DFT results

compound  space group  system  theory  result  experiment
Ga  #64  -  PBEsol  lowest ω_opt(Γ) (< 0 if imaginary) 69.18 cm⁻¹; total EPC strength λ 0.410; electron MFP at room temperature 13.59 nm  electron–phonon coupling constant = 0.4 (α, by McMillan's formula, from measured Tc with mu* = 0.13)
ordered Sc₀.₅Al₀.₅N  #115  -  PBEsol  average volume per atom 12.3 Å³ per atom  -
NiTe  #194  cell parameters taken from PdTe  PBEsol  calculated energy gap 0.00 eV  -
B2 CuSc  -  -  PET-OMat-S (machine-learned potential)  average volume per atom 17.2 Å³ per atom  volume = 17.26 Å³/atom (diffraction)
AgBaSF  #129  -  PET-OMAD-S (machine-learned potential)  elastic tensor component C44 33.45 GPa; ν (Hill average) 0.288; polycrystalline longitudinal elastic wave velocity vl 3.929 km s⁻¹; isotropic aggregate VS 2.143 km s⁻¹; elastic Debye temperature θD 261.1 K  -
ordered Zr₀.₅Ti₀.₅C  #123  -  PBE  average volume per atom 11.7 Å³ per atom  -
rock-salt ScS  #225  under uniaxial strain of +0.8% in the [001] direction  PET-MAD-S 1.6 (machine-learned potential)  total energy per atom referenced to zero strain 0.778 meV/atom; applied uniaxial stress (σ > 0 for tension) 1.758 GPa  -
ordered Si₀.₅Sn₀.₅  #186  +0.75% (0001) biaxial strain  r²SCAN  calculated minimum direct energy gap 0.321 eV  -
Al₂GaN₃  #164  -  PBE0@PBE  calculated minimum direct energy gap 6.194 eV  Al2GaN3 (alloy, P63mc): band gap = 4.87 eV (film, optical transmittance and reflectance)
B2 RuZr  -  -  PBE  average volume per atom 17.4 Å³ per atom  volume = 17.16 Å³/atom (diffraction)
half-Heusler CoNbSb  -  -  LDA  density of states within about 0.2 eV of the Fermi energy 1.487 states/eV per atom; mean Fermi speed 2.142 10⁵ m/s  -
VAs  #194  -  r²SCAN  formation enthalpy -0.54 eV/atom  -